Simulation summary

r²SCAN run on Pb7S6Se (C2/m, monoclinic), -1% uniaxial strain along [001] finished: volume = 27.0 A^3/atom
MACE-MPA-0+D3(BJ) (machine-learned potential) run on TiMg2GeO6 (R3, rhombohedral), +1% uniaxial strain along [0001] finished: volume = 10.2 A^3/atom
revPBE run on GaScAs2O8 (P-4, tetragonal) finished: volume = 19.8 A^3/atom
SevenNet-l3i5 (machine-learned potential) run on CdSrSbF (P4/nmm, tetragonal) finished: volume = 24.5 A^3/atom
PET-OMAD-S (machine-learned potential) run on WO3 (Pm-3m), -3% uniaxial strain along [110] finished: volume = 13.6 A^3/atom [experimental value: unstrained WO3 (P21/c): volume = 13.22 Å³/atom (diffraction)]
PET-OMat-S (machine-learned potential) run on TiTaRuCu (P4mm) finished: volume = 15.0 A^3/atom
GFN1-xTB (tight binding) run on Al4GaPAs4 (R3m, rhombohedral), +2% biaxial strain in the (0001) plane finished: volume = 22.6 A^3/atom
LDA run on CsYCdSe3 (Cmcm) finished: volume = 28.7 A^3/atom [experimental value: volume = 30.91 Å³/atom (153 K, diffraction)]
r²SCAN run on ordered Hf0.5Zr0.5N (P3m1, trigonal), at 12 GPa finished: volume = 11.4 A^3/atom
GGA-PBEsol run on ordered In0.5Ga0.5As (Pmn21, orthorhombic) finished: volume = 25.9 A^3/atom
r²SCAN run on In2Cu (P-3m1, trigonal) finished: volume = 20.5 A^3/atom
GGA-PBEsol run on ZnCu2O4 (I41/a, tetragonal), +1% biaxial strain in the (110) plane finished: volume = 10.2 A^3/atom
GGA-PBEsol run on Nb3HfO8 (Pmmm, orthorhombic) finished: volume = 11.9 A^3/atom
r²SCAN run on In2RhLi (Fm-3m, cubic) finished: volume = 16.9 A^3/atom
MACE-MPA-0 (machine-learned potential) run on SnMnAg2S4 (I-42m, tetragonal) finished: volume = 23.9 A^3/atom
r²SCAN run on sodium selenide (Na2Se) (P63/mmc, hexagonal) finished: volume = 22.6 A^3/atom [experimental value: Na2Se (Fm-3m): volume = 26.31 Å³/atom (diffraction)]
r²SCAN run on In2Au3 (P-3m1, trigonal), -1% biaxial strain in the (0001) plane finished: volume = 21.0 A^3/atom
PET-OMat-S (machine-learned potential) run on SnAuLi2 (F-43m, cubic), at 4.5 GPa finished: volume = 16.3 A^3/atom [experimental value: SnAuLi2 (F-43m) at ambient pressure: volume = 16.68 Å³/atom (diffraction)]
PET-OMat-S (machine-learned potential) run on ordered Sc0.125In0.875N (C2/m, monoclinic), -1% uniaxial strain along [001] finished: volume = 12.8 A^3/atom
GGA-PBEsol run on Al4CdO7 (C2/c, monoclinic), +2.4% uniaxial strain along [100] finished: volume = 12.3 A^3/atom
SevenNet-l3i5 (machine-learned potential) run on YScFe4 (F-43m), -0.5% biaxial strain in the (001) plane finished: volume = 15.1 A^3/atom
LDA run on SnGe7Se8 (Cm), +1.6% biaxial strain in the (001) plane finished: volume = 22.8 A^3/atom
GGA-PBEsol run on TaReS2Te2 (Imm2) finished: volume = 22.2 A^3/atom
r²SCAN run on CaF2-type Ga2Pt, +0.8% biaxial strain in the (001) plane finished: volume = 17.5 A^3/atom [experimental value: unstrained Ga2Pt (Fm-3m): volume = 17.21 Å³/atom (diffraction)]
GGA-PBE run on MgSn3O4 (Cm) finished: volume = 18.2 A^3/atom
GGA-PBE run on GdSeS (P4/nmm) finished: volume = 22.0 A^3/atom
SevenNet-0 (machine-learned potential) run on SnIn2Cu2Sb (P-4m2, tetragonal), +3% biaxial strain in the (001) plane finished: volume = 23.3 A^3/atom
GFN1-xTB (tight binding) run on Pt3NbS6Se2 (P2/m, monoclinic) finished: volume = 17.1 A^3/atom
GGA-PBEsol run on Mn2NF2Cl (Pmmm) (remark: not the ground state) finished: volume = 12.3 A^3/atom
GGA-PBEsol run on Si3Sb4 (P63/m, hexagonal), -1.5% uniaxial strain along [1-100] finished: volume = 31.2 A^3/atom
GGA-PBEsol run on hexagonal close-packed thallium (remark: doubtful: the k-mesh, or the interpolation on it, may be too coarse) finished: volume = 29.3 A^3/atom [experimental value: volume = 28.04 Å³/atom (5 K, diffraction)]
LDA run on ordered CdS0.5Se0.5 (Amm2, orthorhombic) finished: volume = 22.3 A^3/atom